First-principles data

Compound & Symmetry & Case & Method & Remark & Result & expt. \\
\hline
ordered W$_{0.75}$Mo$_{0.25}$S$_{2}$ & Pmm2, orthorhombic & -1.5% biaxial strain in the (010) plane & GFN1-xTB (tight binding) & - & m$_{e}$* 1.11 m_e & - \\
ordered Si$_{0.25}$Ge$_{0.75}$O$_{2}$ & Immm, orthorhombic & - & LDA & - & directionally averaged hole effective mass (harmonic mean) 1.238 m_e & - \\
ordered PbSe$_{0.5}$Te$_{0.5}$ & P4mm, tetragonal & -1% uniaxial strain along [001] & r2SCAN & - & min. optical phonon freq. at Γ (imag. as negative) -42.64 cm⁻¹ & - \\
LiAgCl$_{2}$ & R$\bar{3}$m, rhombohedral & -1% uniaxial strain along [0001] & PBE & - & atomic volume 19.7 Å³ per atom & - \\
MgScSe$_{2}$I & I$\bar{4}$m2, tetragonal & at 6 GPa & optB86b-vdW & - & atomic volume 26.1 Å³ per atom & - \\
Fe$_{3}$NiB$_{2}$ & Fmm2, orthorhombic & - & PBE & - & net magnetic moment μ 0.98 μB per atom & - \\
HfWCSi & R3m, rhombohedral & - & PBEsol & - & mean density of states in a window of roughly ±0.2 eV centred on E$_{F}$ 0.400 states/eV per atom; average band velocity magnitude at E$_{F}$ 3.897 10⁵ m/s & - \\
CsCl-type RuTi & - & - & PET-OMat-S (machine-learned potential) & - & formation energy from the elements -0.74 eV/atom & formation enthalpy -154 kJ/mol (calorimetry) \\
VSe$_{2}$ & P$\bar{3}$m1, trigonal & - & PBE+D3(BJ) & not the ground state & net magnetic moment μ 0.16 μB per atom & - \\
Cu3Au-type Ni$_{3}$Pt & - & +2.25% biaxial strain in the (001) plane & PBE & - & ρ 12.41 g cm⁻³; average distance from each atom to its closest neighbor 2.580 Å; minimum first-shell coordination distance d$_{min}$ of Ni 2.580 Å; maximum first-shell Ni–neighbour separation r$_{max}$ 2.642 Å; out-of-plane strain normal to (001) -2.631 % & - \\
In$_{2}$S$_{3}$ & - & atomically thin sheet, on the lattice of Sb2S3 & PBE+D4 & - & electron affinity χ 4.44 eV & - \\
Li4CuCoO4 & P2/m & -1% biaxial strain in the (001) plane & MACE-MPA-0 (machine-learned potential) & - & energy difference ΔE with respect to the unstrained lattice 1.345 meV/atom; mean in-plane stress (negative in compression) -2.196 GPa & - \\